First-principles data

Within AM05, K (Fm-3m, #225) is found to have a volume of 74 Å³/atom. Experiment gives K (Im-3m) a volume of 75.62 Å³/atom (diffraction).